We ran DFT (r2SCAN) on NaCl-type CeO (treated as non-magnetic) and found that its formation energy is -3.06 eV atom⁻¹. When Zr2ScN3 (No. 12) is calculated with DFT (r2SCAN), the formation energy is -2.05 eV atom⁻¹. We ran r2SCAN+U on CaFeSi2O6 (C2/c) and found that its formation energy is -2.93 eV atom⁻¹. Experiment gives CaFeSi2O6 (C2/c) a formation enthalpy of -2843.4 kJ/mol, or -2.947 eV/atom (hedenbergite, 298 K). We ran r2SCAN+rVV10 on GeTe (No. 62) and found that its formation energy is -0.01 eV atom⁻¹. In experiments on GeTe (R3m), the formation enthalpy is -7.8 kcal/mol (298 K). We ran DFT (r2SCAN) on Ir2CrTiB2 (No. 189) and found that its formation energy is -0.67 eV atom⁻¹. We ran r2SCAN+rVV10 on Zn2MgO3 (No. 44) and found that its formation energy is -2.06 eV atom⁻¹. When beta-Mg24Y5 is calculated with DFT (PBEsol), the formation energy is -0.06 eV atom⁻¹. Experiment gives Mg24Y5 (I-43m) a formation enthalpy of -0.07773 eV/atom (calorimetry). We ran r2SCAN+rVV10 on Rb2LiNbSe4 (Fddd) and found that its formation energy is -1.27 eV atom⁻¹. We ran r2SCAN+rVV10 on Pt5SiSb (No. 123) and found that its formation energy is -0.43 eV atom⁻¹. We ran DFT (r2SCAN) on chernovite-(Y) (YAsO4) and found that its formation energy is -2.62 eV atom⁻¹. We ran r2SCAN+rVV10 on InPrTe2 (No. 166) and found that its formation energy is -1.16 eV atom⁻¹. We ran DFT (r2SCAN) on Sr7HfB6O18 (No. 148) (treated as non-magnetic) and found that its formation energy is -3.13 eV atom⁻¹. When alpha-ZnSO4 is calculated with DFT (r2SCAN), the formation energy is -1.57 eV atom⁻¹. Measurements on ZnSO4 (Pnma) find a formation enthalpy of -982.8 kJ/mol (orthorhombic, 298 K). When VSmSb3 (No. 57) (treated as non-magnetic) is calculated with DFT (r2SCAN), the formation energy is -0.62 eV atom⁻¹. We ran r2SCAN+rVV10 on Pt2CuCa7O12 (No. 5) and found that its formation energy is -2.40 eV atom⁻¹. We ran DFT (r2SCAN) on MnFe3Ga (P21/m) and found that its formation energy is -0.04 eV atom⁻¹.